Simulation summary

- Ba3Ti2PbO9 (P-3m1), neutral Pb interstitial, 30-atom cell: AM05 calculated largest E$_{g}$ near the Fermi energy 1.976 eV, calculated occupied-unoccupied gap 1.976 eV
- Al$_{2}$SrTe$_{4}$ (No. 66): TM calculated largest E$_{g}$ near the Fermi energy 1.696 eV, calculated occupied-unoccupied gap 1.696 eV
- Cu$_{2}$ZnSnS$_{4}$ (CZTS) (No. 121): sX-LDA calculated largest E$_{g}$ near the Fermi energy 1.241 eV, calculated occupied-unoccupied gap 1.241 eV
- K$_{2}$B$_{2}$S$_{7}$ (No. 2), Ba-for-K substitution ($\mathrm{Ba_{K}}$), 1 in 8: BLYP+D3(BJ) (remark: doubtful) calculated largest E$_{g}$ near the Fermi energy 1.158 eV
- WO3 (Pbcn), Te substituting for W, 1 in 8: SCAN+rVV10 (remark: doubtful: the cells may differ in a second way, such as a distortion that only some of them made, so their differences needn't come from the stated change) calculated largest E$_{g}$ near the Fermi energy 2.030 eV, calculated occupied-unoccupied gap 2.030 eV; vs measured: undoped WO3 (P21/c): band gap 2.75 eV
- Zn$_{2}$HgMgS$_{4}$ (No. 121), P-for-S substitution ($\mathrm{P_{S}}$), 1 in 16: HSE06 calculated largest E$_{g}$ near the Fermi energy 2.049 eV, calculated occupied-unoccupied gap 0.000 eV
- Cs3CoH6 (Fm-3m), neutral Cs vacancy (6-fold site), 30-atom cell: DSH (remark: doubtful) calculated largest E$_{g}$ near the Fermi energy 3.737 eV
- Zr$_{2}$Hf$_{2}$S$_{5}$Se$_{3}$ (No. 6), neutral S-on-Se antisite ($\mathrm{S_{Se}}$) (site 3 of 3), 24-atom cell: DD-RSH-CAM calculated largest E$_{g}$ near the Fermi energy 1.300 eV, calculated occupied-unoccupied gap 1.300 eV
- CuSr$_{2}$O$_{2}$At (No. 166), Ni-for-Cu substitution ($\mathrm{Ni_{Cu}}$), 1 in 4: r²SCAN+rVV10 (remark: doubtful: the run may have ended in a false, metastable or unconverged electronic or spin state) calculated largest E$_{g}$ near the Fermi energy 1.259 eV, calculated occupied-unoccupied gap 0.000 eV
- Ba4B2N4O (Cmce), Ga substituting for B, 1 in 8: r²SCAN+rVV10 calculated largest E$_{g}$ near the Fermi energy 2.922 eV, calculated occupied-unoccupied gap 2.922 eV
- clausthalite (lead selenide), Gd-for-Pb substitution ($\mathrm{Gd_{Pb}}$), 1 in 16: HSE06 calculated largest E$_{g}$ near the Fermi energy 0.767 eV, calculated occupied-unoccupied gap 0.000 eV; vs measured: undoped PbSe (Fm-3m): band gap 0.27 eV (powder, diffuse reflectance)
- VSe (Cmcm), Fe substituting for V, 1 in 16: HSE06 calculated largest E$_{g}$ near the Fermi energy 2.264 eV, calculated occupied-unoccupied gap 2.264 eV, net μ$_{spin}$ per cell 1 μB, largest atomic spin magnetic moment 3.585 μB
- MgSe$_{2}$ (No. 166), neutral Mg-on-Se antisite ($\mathrm{Mg_{Se}}$), 24-atom cell: r2SCAN calculated largest E$_{g}$ near the Fermi energy 0.202 eV, calculated occupied-unoccupied gap 0.202 eV
- ScAu3O6 (P-1), Pb substituting for Au (site 2 of 3), 16.7% Pb: rSCAN calculated largest E$_{g}$ near the Fermi energy 0.330 eV, calculated occupied-unoccupied gap 0.000 eV
- NaYO$_{2}$ (sodium yttrium oxide) (No. 15): HSE06 calculated largest E$_{g}$ near the Fermi energy 5.965 eV, calculated occupied-unoccupied gap 5.965 eV
- PdKCsH$_{2}$ (No. 107), neutral K-on-Cs antisite ($\mathrm{K_{Cs}}$), 25-atom cell: PBEsol calculated largest E$_{g}$ near the Fermi energy 1.080 eV, calculated occupied-unoccupied gap 1.080 eV
- Sc$_{2}$C$_{3}$N$_{6}$ (No. 12), neutral N vacancy ($\mathrm{V_{N}}$) (site 1 of 3), 33-atom cell: HSE06 calculated largest E$_{g}$ near the Fermi energy 2.890 eV, calculated occupied-unoccupied gap 0.000 eV
- Na2PdH4 (I4/mmm), neutral Pd vacancy, 28-atom cell: HSE06 calculated largest E$_{g}$ near the Fermi energy 2.623 eV, calculated occupied-unoccupied gap 2.623 eV
- double perovskite La$_{2}$MgGeO$_{6}$, Na-for-La substitution ($\mathrm{Na_{La}}$), 1 in 8: PBEsol calculated largest E$_{g}$ near the Fermi energy 4.518 eV, calculated occupied-unoccupied gap 0.000 eV
- CdI2-type silicon disulfide (No. 164), W-for-Si substitution ($\mathrm{W_{Si}}$), 1 in 24: r²SCANh calculated largest E$_{g}$ near the Fermi energy 1.345 eV, calculated occupied-unoccupied gap 1.345 eV, net μ$_{spin}$ per cell 2 μB, largest atomic spin magnetic moment 1.187 μB
- Ga$_{3}$InSe$_{3}$S, neutral S vacancy ($\mathrm{V_{S}}$) in a sheet, 48-atom cell: r2SCAN calculated largest E$_{g}$ near the Fermi energy 1.151 eV, calculated occupied-unoccupied gap 1.151 eV
- InCuBrI$_{3}$ (No. 1), Cl-for-I substitution ($\mathrm{Cl_{I}}$) (site 3 of 3), 1 in 15: PBEsol calculated largest E$_{g}$ near the Fermi energy 1.254 eV, calculated occupied-unoccupied gap 1.254 eV
- CuSeO$_{4}$ (copper selenate) (No. 15), Te-for-Se substitution ($\mathrm{Te_{Se}}$), 1 in 6: HSE06 calculated largest E$_{g}$ near the Fermi energy 3.845 eV, calculated occupied-unoccupied gap 3.845 eV, net μ$_{spin}$ per cell 6 μB, largest atomic spin magnetic moment 0.771 μB
- VLiSe$_{2}$ (No. 160), Sn-for-vanadium substitution ($\mathrm{Sn_{V}}$), 1 in 7: DD-RSH-CAM calculated largest E$_{g}$ near the Fermi energy 0.461 eV, calculated occupied-unoccupied gap 0.301 eV, net μ$_{spin}$ per cell 11 μB, largest atomic spin magnetic moment 2.038 μB
- Ga$_{4}$SrBaO$_{8}$ (No. 44), neutral Ga vacancy ($\mathrm{V_{Ga}}$), 28-atom cell: GW (G0W0 from r²SCAN) calculated largest E$_{g}$ near the Fermi energy 2.648 eV, calculated occupied-unoccupied gap 1.611 eV
- VRbN$_{2}$ (No. 227), Nb-for-vanadium substitution ($\mathrm{Nb_{V}}$), 25% Nb: DSH calculated largest E$_{g}$ near the Fermi energy 1.758 eV, calculated occupied-unoccupied gap 1.758 eV
- Mg2C3 (C2/m), Sn substituting for Mg, 1 in 24: r2SCAN calculated largest E$_{g}$ near the Fermi energy 1.337 eV, calculated occupied-unoccupied gap 1.337 eV
- PbMn2Br6, Cl substituting for Br (next to 3 Mn) in a sheet, 1 in 18: HSE06 calculated largest E$_{g}$ near the Fermi energy 4.386 eV, calculated occupied-unoccupied gap 4.386 eV, net μ$_{spin}$ per cell 30 μB, largest atomic spin magnetic moment 4.581 μB
- RbHS (R3m), Ra substituting for Rb, 1 in 12: PBEsol calculated largest E$_{g}$ near the Fermi energy 2.933 eV, calculated occupied-unoccupied gap 0.000 eV
- AuCsI$_{4}$O$_{12}$ (No. 5), neutral I vacancy ($\mathrm{V_{I}}$) (site 2 of 2), 36-atom cell: B3LYP calculated largest E$_{g}$ near the Fermi energy 3.128 eV, calculated occupied-unoccupied gap 3.128 eV, net μ$_{spin}$ per cell 1 μB, largest atomic spin magnetic moment 0.317 μB; vs measured: undoped AuCsI4O12 (C2): band gap 2.6 eV
- BiYO$_{2}$I$_{2}$ (No. 99), neutral native Bi interstitial ($\mathrm{Bi_{i}}$), 24-atom cell: TASK calculated largest E$_{g}$ near the Fermi energy 0.952 eV, calculated occupied-unoccupied gap 0.000 eV
- Zn$_{5}$HgS$_{6}$ (No. 156), neutral Hg-on-Zn antisite ($\mathrm{Hg_{Zn}}$) (site 4 of 5), 48-atom cell: HISS calculated largest E$_{g}$ near the Fermi energy 2.490 eV, calculated occupied-unoccupied gap 2.490 eV